{"formula": "β-triniobium octabromide", "xc": "revTPSS", "remark": "it relaxed far from the starting structure", "E_form [eV/atom]": -1.0}
{"formula": "C16 Zr2Ni", "sg": "I4/mcm", "expt.": "bulk modulus = 119 GPa (CuAl2 type (C16), extrapolated to 0 K)", "xc": "r2SCAN, Reuss's bound at 300 K", "bulk modulus [GPa]": 118}
{"formula": "rock-salt PbTe", "sg": "Fm-3m", "expt.": "formation enthalpy = -70.6 kJ/mol (at 298 K)", "xc": "PBE+D3", "E_form [eV/atom]": -0.4}
{"formula": "ZrB12 (zirconium dodecaboride)", "sg": "Fm-3m", "expt.": "a = 7.408 Å (cubic)", "xc": "vdW-DF-cx", "unit cell dimension a [angstrom]": 7.402}
{"formula": "tetragonal BiOCl", "sg": "P4/nmm", "expt.": "volume = 18.49 Å³/atom (293 K, diffraction)", "xc": "GGA-PBE", "average volume per atom [Å3/atom]": 21}
{"formula": "chalcopyrite AGSe", "expt.": "formation enthalpy = -239.4 kJ/mol (298 K, EMF)", "xc": "revPBE+D3", "E_form [eV/atom]": -0.4}
{"formula": "blythite (Mn5Si3O12)", "expt.": "volume = 10.40 Å³/atom (diffraction)", "xc": "rev-vdW-DF2", "average volume per atom [Å3/atom]": 10}
{"formula": "zinc-blende InP", "sg": "F-43m", "expt.": "shear modulus = 34.3 GPa (isotropic average of measured elastic constants), Young's modulus = 93.8 GPa (zincblende, isotropic polycrystal average), Poisson's ratio = 0.369 (zincblende, 300 K, stress and strain within {111} plane; derived from measured elastic constants, ultrasonic wave velocity), C11 = 102.2 GPa (single crystal, 298 K), C12 = 58 GPa (zincblende)", "xc": "HSE", "shear modulus (isotropic average) [GPa]": 35.8, "isotropic modulus of elasticity E [GPa]": 91.6, "isotropic Poisson's ratio": 0.280, "second-order elastic constant C11 [GPa]": 101, "second-order elastic constant C12 [GPa]": 53.8, "second-order elastic constant C13 [GPa]": 53.8}